Simulation summary

crystal	space group	case	theory	remark	result	observed
C₆H₁₂AgN₂O₈	P1̄, triclinic	at 2 GPa	rVV10	doubtful: the average over energy may be far from the value at the Fermi level itself, and can even change the other way	mean density of states in a window of roughly ±0.4 eV centred on E$_{F}$ 0.097 states/eV per atom	-
monoclinic AgSe$_{2}$O$_{5}$	C2/c	-	r2SCAN+D3(BJ)	-	unit cell dimension a 12.32 Å; b lattice parameter 5.589 Å; unit-cell edge length c 7.428 Å; calculated density 4.791 g/cm3; nearest-neighbor distance averaged over all atoms 1.754 Å; lattice angle β of the conventional cell 110.4 degrees	-
trigonal HfMnTe$_{4}$	P-3m1	-	r2SCAN+rVV10	-	mean density of states in a window of roughly ±0.2 eV centred on E$_{F}$ 0.379 states/eV per atom; spin polarization ratio near the Fermi energy 62.04 %; largest local spin magnetic moment μ$_{spin}$ 3.629 μ_B	-
tetragonal CaCu$_{4}$P$_{2}$	P4$_{2}$/mnm	-	TPSS	doubtful: it includes the strain energy of another functional's geometry	formation energy per atom -0.44 eV/atom	-
monoclinic ordered ScTa$_{0.5}$Nb$_{0.5}$O$_{4}$	P2	-	HSE06	-	theoretical minimum direct band gap 5.308 eV; median energy of optical transitions 9.245 eV	-
rhombohedral Co$_{4}$ZnSi$_{3}$	R3	-0.8% (0001) biaxial strain	r²SCAN	-	perpendicular strain ε$_{⊥}$ along the (0001) normal 0.566 %	-
orthorhombic Pb$_{3}$Si	Pmma	-	r²SCAN	-	theoretical band gap 0.00 eV	-
rhombohedral Na$_{4}$CuP$_{2}$	R-3m	-	MACE-MPA-0 (machine-learned potential)	-	volume 25.3 Å^3/atom	-
CdTiO3	Pnma	-1.6% uniaxial strain along [001]	GW (G0W0@PBE)	-	lowest photon energy hν with α ≥ 10 μm⁻¹ 4.033 eV; power reflection coefficient at 589 nm 17.61 %; real part of the complex refractive index at 589 nm 2.446; extinction coefficient at 589 nm 0.000; real part of the complex refractive index at 193 nm 1.815; extinction coefficient at 193 nm 1.110	-
orthorhombic Sr$_{2}$NiTeO$_{6}$	Immm	parallel (FM) spin order	PBEsol	-	volume 12.3 Å^3/atom	Sr2NiTeO6 (C2/m): volume = 12.34 Å³/atom (diffraction)
tetragonal CoNi$_{3}$	I4/mmm	-	r²SCAN	-	mean density of states in a window of roughly ±0.2 eV centred on E$_{F}$ 0.996 states/eV per atom; spin polarization ratio near the Fermi energy -71.66 %; largest local spin magnetic moment μ$_{spin}$ 1.951 μ_B	CoNi3 (Fm-3m): ordered moment = 1.9 μB (for Co, neutron diffraction)
C4Cl6Ge2O4Ru	P21/c	at 4 GPa	HSE06+D3	-	theoretical minimum direct band gap 4.388 eV	-